TaTi$_{5}$C$_{6}$ (space group C2/m) by r2SCAN -> formation energy per atom -0.98 eV atom⁻¹
Sc3Si2 (space group P63mc) by r2SCAN -> formation energy per atom -0.77 eV atom⁻¹
FeCu$_{16}$Gd$_{7}$O$_{32}$ (space group P2) by r²SCAN+U -> bulk modulus B$_{0}$ 165 GPa
CdTeO$_{4}$ (space group Pbcn) by HSE06 -> calculated VBM–CBM gap 2.75 eV
MgSc$_{2}$C (space group R$\bar{3}$m) by r2SCAN (remark: the magnetic order is undecided) -> total magnetic moment per atom 0.09 μB per atom
SnAl$_{2}$BeAs$_{4}$ (space group I$\bar{4}$), temperature: 1200 by PET-MAD, by classical dynamics at 300 K -> α$_{L}$(300 K) from MD with a universal MLIP 7.1 ppm/°C
TlGa12As13 (space group R3) by r2SCAN (remark: without LO-TO splitting) -> top zone-centre optical mode 266 1/cm
TaNiPd4Au4 (space group C2/m) by r2SCAN -> bulk modulus B$_{0}$ 177 GPa
WZr$_{3}$Sc$_{4}$N$_{8}$ (space group R$\bar{3}$m) by r2SCAN -> rigidity modulus 172 GPa, Young's modulus 420 GPa
Mg$_{2}$SiO$_{4}$ (space group Fd$\bar{3}$m) by r2SCAN -> formation energy per atom -3.02 eV atom⁻¹ [experiment: formation enthalpy = -2130 kJ/mol (298.15 K)]
HfTa2N2Se2 (space group P-3m1) by r2SCAN -> average volume per atom 15.7 Å3/atom
AgRb$_{5}$P$_{2}$ (space group P6$_{3}$/mmc) by r2SCAN -> average volume per atom 36.9 Å3/atom